{"formula": "Si:B (N_B = 1×10¹⁵ cm⁻³, strain = +0.5%)", "xc": "VASP (PBEsol)", "remark": "the next with an even envelope", "splitting to the next level [meV]": 25.5}
{"formula": "HfTiN2", "sg": "No. 194", "xc": "DFT-r2SCAN", "volume [Å³ per atom]": 10.7}
{"formula": "Ca2BiI", "sg": "No. 141", "xc": "r²SCAN+rVV10", "density [g/cm³]": 5.02, "energy above competing phases [meV/atom]": 15, "cohesive energy [eV/atom]": 3.47}
{"formula": "B2 YIr (110) surface", "sg": "No. 221", "xc": "DFT-PBE", "work function [eV]": 3.75}
{"formula": "K7LiSc8Cl16F16", "sg": "No. 42", "xc": "DFT-r2SCAN", "remark": "without LO-TO splitting", "highest zone-center phonon [cm⁻¹]": 589}
{"formula": "H in Ir doped with 100 ppm Ti at T = 530 °C", "xc": "PBE with harmonic solubility and trapping", "log10 of the apparent Sieverts' constant in mol/(m³ Pa^½)": -6.05}
{"formula": "Gd3Ni2", "sg": "No. 148", "experimental value": "Gd3Ni2 (C2/m): volume 23.18 Å³/atom (293 K, diffraction)", "xc": "DFT-r2SCAN", "volume [Å³ per atom]": 22.9}
{"formula": "C40 CrSi2", "sg": "P6222", "case": "(10-11) surface, no spin", "xc": "DFT-r2SCAN", "remark": "may be polar", "surface energy [J/m²]": 2.37}
{"formula": "MoTcP", "sg": "No. 189", "xc": "DFT-r2SCAN", "largest atomic moment [μB]": 0.50, "magnetisation [T]": 0.00, "size of the spin polarisation at Fermi level [%]": 0.0, "lead of parallel spins over the best other order [meV per magnetic atom]": -7}
{"formula": "garnet-type {Lu6Ca4Y2}[Al4Hf4](Al12)O48 doped with Ce", "xc": "VASP (LDA)", "emission energy [eV]": 2.619, "vibrational width at 300 K [meV]": 229}
{"formula": "pyrochlore Sc2Si2O7", "sg": "No. 227", "xc": "DFT-r2SCAN", "magnetic moment [μB per atom]": 0.00}
{"formula": "Cs2SbF5", "sg": "Cmcm", "xc": "DFT-r2SCAN", "magnetic moment [μB per atom]": 0.00}
{"formula": "TlGaCl4", "sg": "No. 121", "xc": "r²SCAN+rVV10", "hole mass in the heaviest direction [mₑ]": 1.71, "holes' distance to the next band at their edge [eV]": 0.78, "electrons' least distance to the next band, among the states near their edge [eV]": 0.67, "holes' least distance to the next band, among the states near their edge [eV]": 0.71}
{"formula": "Pt2Zn (103) surface", "sg": "No. 139", "xc": "DFT-PBE", "work function [eV]": 5.23}
{"formula": "GaP–InP alloy (47% InP) doped with Mg to 10^15.4 cm⁻³ and grown at 600 °C at anion share 0.7", "xc": "VASP (PBEsol)", "log10 of the holes per cm³": 15.40, "acceptor level [eV]": 0.0364, "supersaturation [eV]": -0.514}
{"formula": "BiSbBr6", "sg": "R3", "xc": "HSE06+D3", "magnetic moment [μB per atom]": 0.00}
{"formula": "RhAuAl2", "sg": "No. 225", "xc": "DFT-r2SCAN", "formation energy [eV per atom]": -0.64}
{"formula": "1T-NbS2", "sg": "No. 164", "xc": "DFT-PBE", "volume [Å³ per atom]": 21.7}
{"formula": "Ce2N2Te", "sg": "No. 139", "xc": "r²SCAN+rVV10", "formation energy [eV per atom]": -1.83}
{"formula": "ThSi2-type BaGe2", "sg": "No. 141", "xc": "DFT-PBE", "magnetic moment [μB per atom]": 0.00}
{"formula": "KNbS2", "sg": "No. 194", "xc": "r²SCAN+rVV10", "density [g/cm³]": 4.11, "energy above competing phases [meV/atom]": -25, "cohesive energy [eV/atom]": 4.89}
{"formula": "DyCoSi3", "sg": "I4mm", "xc": "DFT-r2SCAN", "density [g/cm³]": 6.60, "energy above competing phases [meV/atom]": -3, "states at Fermi level [per eV per atom]": 0.29}
{"formula": "silicon alloyed with 25% germanium and grown at 900 °C with 10^20.02 gallium atoms per cubic centimeter", "xc": "Our DFT code (r²SCAN)", "log10 of the holes per cm³": 20.02, "log10 of the solubility per cm³": 20.44, "supersaturation [eV]": -0.209}
{"formula": "BaCa2LaSi2", "sg": "P4/nmm", "xc": "DFT-PBE", "formation energy [eV per atom]": -0.40}
{"formula": "hafnium on twelve monolayers of aluminum nitride on GaN at a strain of +0% with indium in atomic plane 4 of the channel", "xc": "Our DFT code (LDA)", "remark": "planes in order from the GaN", "sheet density [10¹²/cm²]": 51.1, "mean barrier height [eV]": 1.19, "least buckling of a nitride plane [Å]": 0.53, "depth of the electron gas [Å]": 7.10, "subband splitting [eV]": 0.963}
{"formula": "B2 YCd (110) surface", "sg": "No. 221", "xc": "DFT-PBE", "work function [eV]": 3.64}
{"formula": "CsCl-type LuIr (221) surface", "xc": "DFT-r2SCAN", "work function [eV]": 3.45}
{"formula": "10 µm thick, 1×10¹⁶ cm⁻³ doped wurtzite AlGa3N4 drift region", "xc": "PBE bands corrected to HSE06 with PBE electron-phonon scattering, in an energy-diffusion equation", "field at which electrons ionise 10⁴ times per cm [MV/cm]": 4.67}
{"formula": "ZrRh", "sg": "No. 221", "xc": "r²SCAN+rVV10", "formation energy [eV per atom]": -0.79}
{"formula": "Zr2Ir9Pt4Al5", "sg": "No. 123", "xc": "DFT-r2SCAN", "volume [Å³ per atom]": 14.6}
{"formula": "Ca2Gd3Pt2Sb", "sg": "I-42m", "xc": "DFT-r2SCAN", "formation energy [eV per atom]": -0.99}
{"formula": "stibioclaudetite (SbAsO3)", "sg": "No. 14", "experimental value": "volume 16.22 Å³/atom (diffraction)", "xc": "rev-vdW-DF2", "volume [Å³ per atom]": 16.2}